Crystal & Symmetry & System & Functional & Result & experiment \\
\hline
antiperovskite Sc$_3$InN & Pm$\bar{3}$m & +1.2% equibiaxial strain in (111) & r²SCAN & cell volume per atom 18.1 Å^3/atom & unstrained Sc3InN (Pm-3m): volume 17.60 Å³/atom (diffraction) \\
Sr$_4$CaZn & P4/mmm & - & rev-vdW-DF2 & calculated E$_{gap}$ 0.00 eV & - \\